With DFT (PBE), we obtain for ScGa2AlO6 (space group Cm) (at 2.5 GPa) a theoretical band gap of 2.87 eV.
With SevenNet-0 (machine-learned potential), we obtain for rhombohedral Au2NiSn3 (space group R-3c) a bulk modulus of 81 GPa.
With HSE06@PBE, we obtain for monoclinic Sn4S5Se3 (space group Cm) a theoretical smallest direct gap of 1.194 eV. As measured, SnS1.25Se0.75 (alloy, P-3m1) has an optical gap of 1.71 eV (300 K, piezoreflectance).
Calculations on CuHfTiP3 (space group Pmm2) with DFT (PBEsol) yield a density of 7.080 g/cm³, a mean distance to the nearest neighbour of 2.506 Å, a lattice constant a of 3.411 Å, a lattice constant b of 3.466 Å, a lattice constant c of 7.594 Å and a mean distance from the P site to its first shell of neighbours of 2.559 Å.